Simulation summary

arsenic triiodide (AsI3) [P-31m] was studied in PET-OMat-S+D3(BJ) (machine-learned potential), where its volume per atom equals 37.0 Å³/atom. When AsI3 (R-3) is measured, the volume is 40.19 Å³/atom (diffraction).
ordered Ba0.5Ca0.5Al4 [Cmmm] was studied in DFT-PBE, where its volume per atom equals 22.6 Å³/atom.